First-principles data

Compound & Symmetry & Case & experiment & Theory & Remark & Atomic volume [Å^3/atom] \\
\hline
SrLaFe$_{2}$O$_{6}$ & #123 & NSP calculation & - & PBE & - & 11.2 \\
Co$_{2}$AgPd & #10 & NSP calculation & - & PBE & - & 13.6 \\
FeTaS$_{4}$ & #65 & biaxially strained by -0.5% in the (001) plane & - & PBE & - & 18.2 \\
Sn$_{3}$GeO$_{8}$ & #65 & -1% uniaxial strain parallel to [010] & - & rigid-ion Morse (force field) & - & 11.2 \\
beta-CoAl & - & - & - & revTPSS & - & 11.2 \\
LiPd$_{7}$ & #225 & - & - & r2SCAN & - & 14.7 \\
TiHfCN & #123 & biaxially strained by +1.5% in the (001) plane & - & PBE & - & 11.3 \\
Ca$_{2}$TiPbO$_{6}$ & #123 & - & - & PBEsol & - & 13.0 \\
α-TiPt & - & - & TiPt (Pm-3m): volume 16.26 Å³/atom (diffraction) & EAM (force field) & - & 16.2 \\
PdTeSe & #14 & +1.6% uniaxial strain parallel to [001] & - & PBEsol & doubtful: this method may have relaxed the cell to another structure than the given one & 22.2 \\
Mo2SeTe3 & P-3m1 & P-3m1 order with 5% unlike pairs & - & rev-vdW-DF2 & - & 24.3 \\
InAlSe3 & R-3 & - & - & PET-OMAD-S (machine-learned potential) & - & 22.8 \\
ZrRuN$_{2}$ & #166 & - & - & PW91 & - & 10.8 \\
GeTe & #62 & - & GeTe (Fm-3m): volume 27.27 Å³/atom (diffraction) & PET-OMat-S (machine-learned potential) & - & 28.3 \\
ZrSi$_{3}$O$_{8}$ & #143 & +1.6% uniaxial strain parallel to [0001] & - & PET-OMAD-S (machine-learned potential) & - & 18.7 \\
Ge$_{2}$SiN$_{4}$ & #160 & - & - & PET-OMat-S (machine-learned potential) & - & 9.6 \\
Nb$_{3}$WO$_{8}$ & #65 & P = 6 GPa & - & PBEsol & - & 11.2 \\
forsterite (Mg$_{2}$SiO$_{4}$) & #62 & -1.6% uniaxial strain parallel to [100] & unstrained Mg2SiO4 (Pnma): volume 10.37 Å³/atom (diffraction) & r2SCAN & - & 10.2 \\
PdAu$_{4}$ & #12 & biaxially strained by -1.5% in the (010) plane & - & MACE-MPA-0 (machine-learned potential) & - & 17.3 \\
ZrTaSiN & #160 & - & - & r2SCAN & - & 14.7 \\
GeSSe & #156 & -0.5% uniaxial strain parallel to [1-100] & - & r2SCAN+rVV10 & - & 21.3 \\
Ge$_{13}$Si$_{3}$ & #156 & - & - & GFN1-xTB (tight binding) & - & 23.8 \\
CsYO$_{2}$ & #194 & - & - & PBEsol & - & 17.9 \\
α-NaFeO2-type KBiS$_{2}$ & - & - & volume 27.18 Å³/atom (293 K, diffraction) & MACE-MPA-0+D3(BJ) (machine-learned potential) & - & 26.6 \\
CuSbPCl & #156 & biaxially strained by -0.75% in the (0001) plane & - & PET-MAD-S 1.6+D3(BJ) (machine-learned potential) & - & 20.6 \\
W$_{3}$AlC$_{2}$ & #194 & - & - & PBEsol & - & 12.3 \\
Cd$_{4}$Te$_{3}$Se & #215 & - & - & Stillinger-Weber (force field) & - & 32.3 \\
VNiSi & #216 & - & - & r2SCAN & - & 13.5 \\
Lu & P63/mmc & - & volume 29.50 Å³/atom (diffraction) & WC & - & 27.3 \\
high quartz (SiO$_{2}$) & - & - & volume 13.23 Å³/atom (diffraction) & PBEsol & - & 13.8 \\
Y4Sc2InGaN8 & Cm & -1.2% biaxial strain in the (001) plane & - & PBEsol & - & 12.6 \\
TaPO & P21/c & - & - & MACE-MPA-0 (machine-learned potential) & - & 14.4 \\